Formula, Space group, Case, Functional, Remark, Calculated band gap [eV], experiment
MgSnN2, R3m, at 10 GPa, PBE, -, 0.00, "MgSnN2 (alloy, Fm-3m) at ambient pressure: band gap 2.3 eV"
BaZrS3, Pnma, on the lattice of BaZrSe3, r2SCAN, -, 1.29, "unstrained BaZrS3 (distorted perovskite, Pnma): band gap 1.81 eV (ceramic, 300 K, photoluminescence)"
SiCO4, Cmmm, -, GW (G0W0@PBE), -, 3.80, -
3R-molybdenum(IV) sulfide, -, +0.8% [11-20] uniaxial strain, PBE+D3(BJ), -, 0.74, -
La3Sc2InN6, #156, -, HSE06, -, 1.42, -
InAlO3, #8, "uniaxial strain ∥ [001]: -2.25%, transverse dimensions constant", PBE, -, 1.81, -
Pb2ZrTiO6 (lead zirconate titanate 50/50), #225, -, PBE+U, -, 2.52, -
Sr2TiNbO6, #87, -, r2SCAN+rVV10, -, 0.00, -
MgTiO3, R3m, -, GW (G0W0@PBE), -, 3.32, "MgTiO3 (geikielite, R-3): band gap 3.7 eV"
B4 magnesium monoxide, -, +5.4% [1-100]/[0001] shear strain, LDA, -, 3.25, unstrained MgO (Fm-3m): band gap 7.6 eV
NiCuAl2, P4mm, on the lattice of PtCuAl2, r2SCAN, -, 0.00, -
In3GaSbAs3, #6, -, HSEsol, "doubtful: the step to a band edge, which was taken from another method's bands, may not hold here", 0.00, -
nitratine (nitrate of soda), #167, -1.2% equibiaxial strain in (0001), GLLB-SC, -, 5.63, -
otavite (cadmium(II) carbonate), -, +1.5% equibiaxial strain in (10-10), HSE06@PBE, -, 4.48, -
Mg2Zn3S4Se, #160, -, mBJ, -, 3.30, -
BaHf3O6, P4/mmm, -, RPBE, -, 0.00, -
L21 MnCo2Si, -, -, PW91, -, 0.00, "band gap 0 eV (full-Heusler, metallic, no gap)"
TaNbCo4, #166, +4.5% equibiaxial strain in (0001), PBEsol, -, 0.00, -
Ca4PBiO, #107, "(100) biaxial strain, ε_∥ = +1%, ε_⊥ = 0", HSE06@PBE, -, 1.91, -
FeB2 (iron diboride), #62, +2% equibiaxial strain in (010), r2SCAN, -, 0.56, -
SnWO5, #107, -, HSE06@PBE, -, 4.03, -
CdMg3O4, #156, +5.4% [0001]/[11-20] shear strain, HSE06@PBE, -, 2.56, -
Tl3AsSe2S, #8, at a pressure of 2 GPa, PBE, -, 0.16, -
SbBN2, #156, -, PBEsol, -, 0.00, -
HfO2, Pa-3, -, PBEsol, -, 3.82, HfO2 (phase not stated): band gap 5.8 eV (approximate)
SrZrSb2, R-3m, -, PBE, -, 0.00, -
Ga3LuO6, #146, -, SCAN, -, 3.21, -
Ta2O5 (tantalum(V) oxide), #25, -1% equibiaxial strain in (001), r2SCAN, -, 2.47, unstrained Ta2O5 (phase not stated): band gap 3.9 eV
InGaN2, #156, -, GW (G0W0@PBE), -, 0.92, "In0.5Ga0.5N (alloy, wurtzite, P63mc): band gap 1.75 eV (film, 295 K, optical absorption)"
NbWTe4, -, sheet, PW91, -, 0.00, -
CoAgCu2, #123, at a pressure of 7.5 GPa, LDA, -, 0.00, -
SnSi3, #44, -, HSE06@PBE, -, 0.67, -